Calculated properties

Calculations on CaMoN2 in R3m with r2SCAN yield a mean atomic volume of 11.3 Å3/atom.
With PBE, we obtain for Cs2KLaF6 in Fm-3m, cubic a mean atomic volume of 24.1 Å3/atom.
With r2SCAN+rVV10, we obtain for TeSe2 in R-3m a mean atomic volume of 28.0 Å3/atom.
With r2SCAN, we obtain for La(SeO4)Br in C2/m, monoclinic a mean atomic volume of 18.7 Å3/atom.
Calculations on CaMnFe2O6 in Amm2, orthorhombic with r2SCAN+U yield a mean atomic volume of 12.6 Å3/atom.
Calculations on bixbyite-type V2O3 with r2SCAN yield a mean atomic volume of 10.2 Å3/atom. In experiments on V2O3 (R-3c), the volume is 9.91 Å³/atom (diffraction).
With r2SCAN, we obtain for Os2ZrSi in Fm-3m (no spin) a mean atomic volume of 15.1 Å3/atom.
With r2SCAN, we obtain for TiFe2NiSi3 in C2/m, monoclinic a mean atomic volume of 12.4 Å3/atom.